Benchmark for beta-Li3N (P63/mmc)

Lattice constant a
- calculated, DFT-r2SCAN: 3.524 Å
- calculated, DFT-HSE06: 3.506 Å
- calculated, DFT (LDA): 3.458 Å
- calculated, DFT-PBEsol: 3.524 Å
- expt.: 3.552 Å (β)
- expt.: 3.562 Å (293 K, powder X-ray diffraction)

Lattice constant c
- calculated, DFT-HSE06: 6.248 Å
- calculated, DFT (LDA): 6.16 Å
- calculated, DFT-r2SCAN: 6.275 Å
- calculated, DFT-PBEsol: 6.27 Å
- expt.: 6.31 Å (experimental value quoted from Beister et al. 1988)
- expt.: 6.311 Å (powder, 293 K)
- expt.: 6.336 Å (293 K, powder X-ray diffraction)